Computed values

HSE06 gives hexagonal GeS2Sn (P63mc) a calculated bandgap of 0.8 eV. r²SCAN+rVV10 gives orthorhombic F2Hf2O4Sr (Pbcn) a net magnetization of 0.0 μ_B/atom. r²SCAN predicts that monoclinic CaEu2O3 (C2/c) has a ΔHf of -3.1 eV atom⁻¹. r²SCAN gives CrLiO6Si2 pyroxene (C2/c) an atomic volume of 10 Å³ per atom. In the lab, it shows a volume of 10.15 Å³/atom (335 K, diffraction).